compound  symmetry  case  observed  functional  volume [Å³ per atom]
BaPdSiGe2  I4mm  +1% biaxial strain in the (100) plane  -  PBEsol  20.7
Pd2Si  #189  -  volume 13.94 Å³/atom (diffraction)  MACE-MPA-0 (machine-learned potential)  14.5
Au3Ag2In  #187  -  -  HISS  18.5
MgCdHg2S4  #6  -  -  PBEsol+D3(BJ)  23.6
Sn2SeS3  #166  -  -  PBEsol+D3(BJ)  22.8
WMoRuCu  #25  -  -  SG4  14.0
BaInAs  #156  -  -  PET-MAD-S 1.6 (machine-learned potential)  32.7
CsKScBiS4  #10  -  -  r²SCAN+D3(BJ)  26.3
GeSi3O8  #81  -  -  HSE06  15.5
CaZn3Te4  #115  -  -  PBEsol  31.1
GaBNAs  #38  -  -  r²SCAN+D3(BJ)  16.3
SrCu2Sn2  C2/m  -1% uniaxial strain along [001]  -  r²SCAN+D3(BJ)  21.8
Zr2TiS3H3Br3  #8  -  -  r²SCAN+D3(BJ)  17.2
BiO2  C2/c  +1% uniaxial strain along [001]  unstrained BiO2 (C2/c): volume 13.98 Å³/atom (diffraction)  PBEsol  14.2
Sr2SeS2  #12  -  -  PBEsol  26.3
InSeS2  #1  -  -  LDA  24.2
A15 Mo3Ge  -  -  -  PBEsol  14.8
Ga2Sc2AlN5  R3m  at 12 GPa  -  PET-OMat-S (machine-learned potential)  9.7
CsPdBr3  C2/m  -  -  PBEsol  35.8
NbAuZn2  Cmmm  -  -  optB88-vdW  15.9
YGeS  #129  -  -  PET-MAD-S 1.6 (machine-learned potential)  20.9
ScAu2Ga4  #166  -  -  PBEsol  17.6
Nb2VRh  P4/mmm  -  -  HSE06  15.5
Sn3Si2Ge  #44  -  -  r²SCAN  27.5
CoGa2  #123  +2% biaxial strain in the (110) plane  -  rev-vdW-DF2  15.1
AgAlSiO4  #82  -  -  r²SCAN  13.4
SrTiF5  #15  at 6 GPa  -  PBEsol  12.5
In4AsSb3  #115  -  -  PBEsol  33.0
RuRh2  #71  -  -  MACE-MPA-0 (machine-learned potential)  14.1
Rh4Co  C2/m  -  -  PBEsol  13.0
SbS2  #12  -1% biaxial strain in the (001) plane  -  HSE06+D3(BJ)  21.3
delafossite CuGaO2  R-3m  -  volume 11.32 Å³/atom (diffraction)  SevenNet-0 (machine-learned potential)  11.3